Q: What does PW91 give for Cs2CdSnBr5Cl in Amm2, orthorhombic (at a pressure of 2 GPa)?
A: The theoretical energy gap is 0.43 eV.

Q: What does HSE06@PBE give for B2TaNbO8 in I-4m2, tetragonal (+2% [110] uniaxial strain)?
A: The theoretical energy gap is 5.12 eV.

Task: estimate the HSE06@PBE result for strontium hafnium tin oxide (Sr2HfSnO6) in I4/m, tetragonal (-1% [110] uniaxial strain).
Answer: theoretical energy gap 6.39 eV

Task: estimate the HSE06 result for TiWS3Se in P3m1, trigonal.
Answer: theoretical energy gap 0.00 eV

Q: What does LDA give for AlAsO4 in I-4, tetragonal?
A: The theoretical energy gap is 4.57 eV.

Task: estimate the PBEsol result for YAlSi2O7 in C2, monoclinic.
Answer: theoretical energy gap 4.71 eV

Q: What does revPBE give for frohbergite (FeTe2) (remark: doubtful: so small a gap may close between the k-points)?
A: The theoretical energy gap is 0.08 eV.
Measurements on it find a band gap of 0.92 eV (marcasite, polycrystal, thermal gap, from data above 600 K).

Q: What does PBE0@PBE give for SnGeO3 in C2/m, monoclinic (+0.75% (001) biaxial strain)?
A: The theoretical energy gap is 1.96 eV.

Q: What does PBEsol give for TiPtSi in F222?
A: The theoretical energy gap is 0.00 eV.

Q: What does HSE06+D3(BJ) give for gold iodide (AuI) in P63mc, hexagonal?
A: The theoretical energy gap is 0.71 eV.

Task: estimate the PBE result for intermetallic ScBi in Fm-3m, cubic (with the lattice vectors of ScSb).
Answer: theoretical energy gap 0.00 eV

Task: estimate the HSEsol result for trigonal Mg3Sb2 (-2.25% (0001) biaxial strain).
Answer: theoretical energy gap 0.73 eV
In experiments on unstrained Mg3Sb2 (P-3m1), the band gap is 0.82 eV (0 K).

Q: What does HSE06 give for aluminum tantalum oxide (AlTaO4) in P-4m2, tetragonal?
A: The theoretical energy gap is 4.67 eV.

Task: estimate the GW (G0W0@PBE) result for BaSrTi2O6 in Pm (at 6 GPa) (remark: doubtful: the cell may not be fully relaxed).
Answer: theoretical energy gap 3.37 eV
When Ba0.5Sr0.5TiO3 (alloy, Pm-3m) is measured, the optical gap is 3.96 eV (film).

Q: What does HSE06@PBE give for lanthanum yttrium tantalum oxide (La2YTaO7) in Cmmm, orthorhombic (at a pressure of 7.5 GPa)?
A: The theoretical energy gap is 4.66 eV.

Task: estimate the LDA (VWN) result for alpha-PbO2-type SnO2.
Answer: theoretical energy gap 1.17 eV
As measured, SnO2 (Pbcn) has a band gap of 3.74 eV (film, optical transmission).